Q: What does HSE06 give for Ba2ZrSnO6 (space group P4/mmm)?
A: The computed smallest direct gap is 3.950 eV.
Measurements on BaZr0.5Sn0.5O3 (alloy, Pm-3m) find a band gap of 4.2 eV (UV-vis diffuse reflectance at room temperature).

Q: What does HSE06 give for ScH2F (space group P4/mmm)?
A: The computed smallest direct gap is 3.758 eV.

Q: What does PBE0@PBE give for ZrGe2O6 (space group C222)?
A: The computed smallest direct gap is 6.916 eV.

Task: estimate the PBE0@PBE result for ZnSiS3 (space group Cc) (+3% uniaxial strain along [001]).
Answer: computed smallest direct gap 4.525 eV

Task: estimate the HSE06 result for Ga2AlSb3 (space group P3m1).
Answer: computed smallest direct gap 0.622 eV

Q: What does PBEsol give for CdTa2O6 (space group P4_2/mnm)?
A: The computed smallest direct gap is 2.728 eV.

Task: estimate the HSE06@PBE result for Y3GaN4 (space group P3m1) (at 16 GPa).
Answer: computed smallest direct gap 2.001 eV

Task: estimate the HSE06@PBE result for Sr3SnSe (space group P3m1) (at the lattice parameters of Sr3GeSe).
Answer: computed smallest direct gap 1.093 eV